- CaZnGa2Al (I-4m2, no. 119), ε_biax = +1.5% in the (001) plane: DFT-PBEsol volume 19 Å³ per atom
- AgCuAl2O4 (P-6m2, no. 187): DFT-PBEsol volume 10 Å³ per atom
- In2Al2NSb3 (Amm2, no. 38): DFT (r2SCAN) volume 28 Å³ per atom
- BeZn3Se4 (Pm): DFT (r2SCAN) volume 21 Å³ per atom
- CsRbLi2Hg2Te4 (Cmm2, no. 35): DFT-PBEsol volume 34 Å³ per atom
- HfNbRh6 (P4/mmm, no. 123): BEEF-vdW volume 15 Å³ per atom
- LiSb3O4F2 (Amm2, no. 38): PBEsol+D3 volume 15 Å³ per atom
- MgCdZnS3 (R3m): SevenNet-l3i5+D3(BJ) (machine-learned potential) volume 22 Å³ per atom
- calcium pyrovanadate (P-1, no. 2): DFT (r2SCAN) volume 13 Å³ per atom
- ScBiSb2Se2Te4 (Pm, no. 6): SevenNet-0+D3(BJ) (machine-learned potential) volume 29 Å³ per atom
- MoRu3Al2 (P4/mmm): hybrid DFT (HSE06) volume 14 Å³ per atom
- Cd8S2Te3Se3 (P1, no. 1): optPBE-vdW volume 31 Å³ per atom
- hexagonal zinc telluride (P63mc, no. 186), ε_biax = +0.75% in the (10-10) plane: r²SCAN+D3(BJ) volume 28 Å³ per atom [measured: unstrained ZnTe (P63mc): volume = 27.59 Å³/atom (diffraction)]
- LaO2 (C2/m, no. 12): DFT (r2SCAN) volume 16 Å³ per atom
- Mg4ZnTe5 (I-4m2, no. 119): DFT (r2SCAN) volume 33 Å³ per atom
- VHgBr4 (C2/m): rVV10 (remark: not the ground state) volume 28 Å³ per atom